Calculated properties

At the optB88-vdW level, NaPdSi₂ (Cmcm, no. 63) shows an electronic density of states near the Fermi level (within about 0.2 eV) of 0.442 states/eV per atom.
According to r2SCAN, a sheet of SnZnSe2 has an electron effective mass of 0.44 m₀.
According to r2SCAN, Cs₆CuAgO₂ (P6̄m2, no. 187) has an electron effective mass of 0.67 m₀.
At the r2SCAN+SOC level, Ta₄AlC₃ MAX phase (+1.2% biaxial strain in the (0001) plane) shows an electronic density of states near the Fermi level (within about 0.4 eV) of 0.294 states/eV per atom.
At the PET-MAD-S 1.6 (machine-learned potential) level, ordered RuGe₀.₂₅Si₀.₇₅ (R3, no. 146) shows a lowest ω_opt(Γ) (< 0 if imaginary) of 125.2 cm^-1.
At the r2SCAN level, Si4C3Ge (P-4m2) shows a volume of 12.4 Å³/atom.
According to PBEsol, SrCaHf₂O₆ (I4̄2m, no. 121) has an electron effective mass of 0.80 m₀.
According to revPBE, TiSiO4 (C2) (+4.5% uniaxial strain along [001], other dimensions held) has a calculated smallest valence-to-conduction band gap at the same k-point of 3.407 eV.
According to MACE-MPA-0 (machine-learned potential), Zr₄Ti₃N₇ (C2/m, no. 12) has an enthalpy of formation of -1.71 eV atom⁻¹.
According to bond-order (force field), Cd₃Se₂Te (P3m1, no. 156) (+1% biaxial strain in the (0001) plane) has a strain energy per atom of 1.468 meV atom⁻¹ and a half-trace of the in-plane stress tensor (compression negative) of 0.782 GPa.
At the MEAM (force field) level, Ni₃Cu₄ (C2/m, no. 12) (remark: without LO-TO splitting) shows a top zone-centre optical mode of 270 cm^-1.
At the PBEsol level, NiCu₈Sb₃ (I4̄m2, no. 119) (+1% uniaxial strain along [001], other dimensions held) shows an electronic density of states near the Fermi level (within about 0.4 eV) of 0.376 states/eV per atom, a strain energy per atom of 0.598 meV atom⁻¹ and a uniaxial stress (tension positive) of 1.768 GPa.
At the optB88-vdW level, ordered W₀.₂₅Mo₀.₇₅Te₂ (Imm2, no. 44) (at 4.5 GPa) shows a calculated E_gap of 0.57 eV.
According to PBE0@PBE, BN (boron nitride) (P6₃/mmc, no. 194) (started as NiAs type) has a calculated smallest valence-to-conduction band gap at the same k-point of 7.253 eV. Measurements on BN (hexagonal layered, P63/mmc) find a smallest direct gap of 6.36 eV (film, 300 K, photocurrent excitation spectroscopy).
At the PBE level, HfSi2O6 (C222) shows a calculated smallest valence-to-conduction band gap at the same k-point of 5.270 eV.
According to PBEsol, NaLiFe₂F₆ (Amm2, no. 38) (-1% uniaxial strain along [100]) has a volume of 10.6 Å³/atom.